Calculated properties

crystal & space group & system & theory & volume [Å³/atom] & measured \\
\hline
alpha-NaCoO$_{2}$ & - & - & DFT-PBEsol & 9.3 & - \\
ordered Cd$_{0.5}$Mg$_{0.5}$Te & P3m1 & -1.6% biaxial strain parallel to (0001) & DFT-PBEsol & 33.2 & - \\
Bi$_{3}$Sb$_{2}$Te$_{5}$ & R-3m & under 1.5 GPa pressure & DFT-PBEsol & 30.2 & - \\
Cu & I4/mmm & - & DFT-r2SCAN & 11.6 & Cu (Fm-3m): volume = 11.83 Å³/atom (diffraction) \\
CdSnO$_{2}$ & P4/nmm & under 1.5 GPa pressure & r²SCAN+D3(BJ) & 15.4 & - \\
PbCaRuO$_{4}$ & I4mm & - & MACE-MPA-0 (machine-learned potential) & 13.6 & - \\
AlB$_{2}$ & P6/mmm & - & DFT-r2SCAN & 8.4 & - \\
Pd & - & -3% biaxial strain parallel to (110) & PET-OMAD-S (machine-learned potential) & 14.3 & unstrained Pd (Fm-3m): volume = 14.71 Å³/atom (diffraction) \\
Ga$_{2}$AlP$_{3}$ & P3m1 & - & PW91 & 21.1 & - \\
EuYRu$_{4}$Al$_{6}$ & P6/mmm & - & DFT-PBEsol & 17.0 & - \\
ordered Ge$_{0.5}$Si$_{0.5}$C & P-6m2 & - & optB88-vdW & 15.6 & - \\
ordered W$_{0.25}$Mo$_{0.75}$S$_{2}$ & P-6m2 & +1% biaxial strain parallel to (0001) & PET-OMAD-S+D3(BJ) (machine-learned potential) & 16.6 & - \\
TaNbP2 & P3m1 & - & PET-MAD-S 1.6 (machine-learned potential) & 19.6 & - \\
Fe$_{3}$RhN & Pm-3m & -1.6% biaxial strain parallel to (111) & MACE-MPA-0 (machine-learned potential) & 11.2 & - \\
PtPdGeSi & P2$_{1}$/m & - & PET-OMat-S (machine-learned potential) & 16.1 & - \\
MoVTe4 & P-6m2 & - & rev-vdW-DF2 & 25.2 & - \\
MgZnGa4O8 & F-43m & - & MACE-MPA-0 (machine-learned potential) & 10.8 & - \\
ScAl$_{2}$N$_{3}$ & Cm & - & DFT-PBEsol & 11.4 & - \\
wurtzite CdSe & - & - & PBE+D3 & 28.8 & volume = 28.05 Å³/atom (diffraction) \\
RuCoNi$_{2}$Si$_{8}$ & R3m & under 6 GPa pressure & PW91 & 13.2 & - \\
Pd$_{3}$Bi$_{2}$AlI$_{2}$ & I-4m2 & - & PBE+D3(BJ) & 24.5 & - \\
Ge$_{5}$Si & P-3m1 & - & GFN1-xTB (tight binding) & 23.9 & - \\
ordered Ge$_{0.4}$Si$_{0.6}$ & Cm & -3% biaxial strain parallel to (010) & GFN1-xTB (tight binding) & 22.1 & - \\
CsGaTe$_{2}$ & C2/c & -1% biaxial strain parallel to (010) & DFT-PBEsol & 38.1 & unstrained CsGaTe2 (C2/c): volume = 38.40 Å³/atom (diffraction) \\
Pb$_{3}$Si$_{3}$CGe$_{5}$ & P3m1 & - & DFT (LDA) & 23.3 & - \\
EuNi4Si2 & Pnma & - & PBE+U & 14.2 & - \\
ordered CdSe$_{0.5}$Te$_{0.5}$ & R-3m & - & DFT-PBEsol & 24.7 & - \\
HfTa$_{2}$NbO$_{8}$ & Imm2 & -2% axial strain in the [010] direction & DFT-PBE & 12.1 & - \\
AlMo & Cmmm & - & DFT-PBE & 15.9 & - \\
AlBP$_{2}$ & P-6m2 & - & PBEsol+D3(BJ) & 14.2 & - \\
Sr2HfTiO6 & Amm2 & +1.2% uniaxial strain along [100] & DFT-PBEsol & 13.0 & - \\
MnFe$_{3}$Pt$_{2}$Pd$_{2}$ & Pmmm & - & MACE-MPA-0 (machine-learned potential) & 14.1 & - \\